First-principles data

tetragonal ScLiO2 (space group I4_1/amd, No. 141) by r2SCAN -> high-frequency dielectric constant ε_∞ (r2SCAN) 3.94
monoclinic HfCdMgLi2O5 (space group C2, No. 5) by r2SCAN -> high-frequency dielectric constant ε_∞ (r2SCAN) 3.70
tetragonal TlLiBr4 (space group I-4, No. 82) by r2SCAN -> high-frequency dielectric constant ε_∞ (r2SCAN) 3.75
ilmenite-type SnTiO3 (space group R-3, No. 148) by r2SCAN -> high-frequency dielectric constant ε_∞ (r2SCAN) 5.23
rhombohedral PbCaO3 (space group R3c, No. 161) by r2SCAN -> high-frequency dielectric constant ε_∞ (r2SCAN) 5.42
pyrochlore AlF3 by r2SCAN -> high-frequency dielectric constant ε_∞ (r2SCAN) 1.69
TeO3 (space group R-3c) by r2SCAN -> high-frequency dielectric constant ε_∞ (r2SCAN) 4.54
Gd2S3-type Y2O3 by r2SCAN -> high-frequency dielectric constant ε_∞ (r2SCAN) 4.39; vs measured: Y2O3 (Ia-3): electronic permittivity 3.7 (from n squared)
rhombohedral TaYSrBaO6 (space group R3, No. 146) by r2SCAN -> high-frequency dielectric constant ε_∞ (r2SCAN) 4.16
monoclinic ZrCdNa2O4 (space group P2/c, No. 13) by r2SCAN -> high-frequency dielectric constant ε_∞ (r2SCAN) 3.67
anti-Ruddlesden–Popper Ca4As2O (space group I4/mmm) by r2SCAN -> high-frequency dielectric constant ε_∞ (r2SCAN) 6.93
VAsO5 (space group P1) by r2SCAN -> high-frequency dielectric constant ε_∞ (r2SCAN) 3.13
monoclinic GaAgTeS (space group Cc, No. 9) by r2SCAN -> high-frequency dielectric constant ε_∞ (r2SCAN) 8.08
cubic SiAs (space group Fd-3m, No. 227) by r2SCAN -> high-frequency dielectric constant ε_∞ (r2SCAN) 4.50
orthorhombic GaBiO3 (space group Cmcm, No. 63) by r2SCAN -> high-frequency dielectric constant ε_∞ (r2SCAN) 5.99
trigonal Cu2BaS2 (space group P-3m1, No. 164) by r2SCAN -> high-frequency dielectric constant ε_∞ (r2SCAN) 8.32
hexagonal BaCO3 (space group P-62m, No. 189) by r2SCAN -> high-frequency dielectric constant ε_∞ (r2SCAN) 2.66
Ba2Sr2Ca(BO3)3Cl (space group C2221) by r2SCAN -> high-frequency dielectric constant ε_∞ (r2SCAN) 3.04
CsCuPoTe3 (space group P212121) by r2SCAN -> high-frequency dielectric constant ε_∞ (r2SCAN) 12.84
NaNbO3 (space group I-42d) by r2SCAN -> high-frequency dielectric constant ε_∞ (r2SCAN) 4.27
Ba2AuSb (space group Fm-3m) by r2SCAN -> high-frequency dielectric constant ε_∞ (r2SCAN) 15.32
2H delafossite AlAgO2 by r2SCAN -> high-frequency dielectric constant ε_∞ (r2SCAN) 5.31
orthorhombic MgSiO3 (space group Fmmm, No. 69) by r2SCAN -> high-frequency dielectric constant ε_∞ (r2SCAN) 2.11; vs measured: MgSiO3 (Pbca): electronic permittivity 2.69 (along b, 60 K, polarised infrared reflectance)
tetragonal BaC2 (space group I-4m2, No. 119) by r2SCAN -> high-frequency dielectric constant ε_∞ (r2SCAN) 3.12
monoclinic MoMg3N4 (space group C2, No. 5) by r2SCAN -> high-frequency dielectric constant ε_∞ (r2SCAN) 7.49
hexagonal SrO (space group P6_222, No. 180) by r2SCAN -> high-frequency dielectric constant ε_∞ (r2SCAN) 3.47; vs measured: SrO (rock-salt, Fm-3m): electronic permittivity 3.45
rhombohedral Ga2TeSe (space group R3m, No. 160) by r2SCAN -> high-frequency dielectric constant ε_∞ (r2SCAN) 7.87
cubic TiGeNOF9 (space group P2_13, No. 198) by r2SCAN -> high-frequency dielectric constant ε_∞ (r2SCAN) 2.22
defect chalcopyrite CdGa2Se4 (space group I-4) by r2SCAN -> high-frequency dielectric constant ε_∞ (r2SCAN) 6.62; vs measured: electronic permittivity 6.7 (in the basal plane)